Computed values

crystal; symmetry; theory; volume [Å³/atom]; expt.
t-zirconium(IV) oxide; -; DFT (r2SCAN); 11; volume = 11.16 Å³/atom (diffraction)
Zr₄Ti₄CuAg₃; I4mm; hybrid DFT (HSE06); 19; -